Simulation summary

Calculations on As4KRbRe4 (C2/m, No. 12) with LDA yield a cell volume per atom of 21.3 A^3/atom.
With rev-vdW-DF2, we obtain for rock-salt YAs (Fm-3m) a cell volume per atom of 24.5 A^3/atom. In the lab, it shows a volume of 24.21 Å³/atom (diffraction).
Calculations on MoWN2 (P-3m1) (-3.6% uniaxial strain along [0001]) with PBE yield a cell volume per atom of 10.0 A^3/atom.
With vdW-DF-C09, we obtain for AsGeSbSe4 (R3m, No. 160) a cell volume per atom of 23.6 A^3/atom.
With PET-MAD-S 1.6 (machine-learned potential), we obtain for HfO8Si2Zr (Pmm2, No. 25) (at 7.5 GPa) a cell volume per atom of 9.8 A^3/atom.
With PW91, we obtain for AlGaSe3 (Cm, No. 8) a cell volume per atom of 23.1 A^3/atom.
Calculations on Ga4Na9 (Cmcm, No. 63) (-1.5% biaxial strain in the (001) plane) with PBEsol yield a cell volume per atom of 25.1 A^3/atom.
Calculations on MoSi4TaTi2 (Pmm2, No. 25) (+1.5% biaxial strain in the (001) plane) with PBEsol yield a cell volume per atom of 14.9 A^3/atom.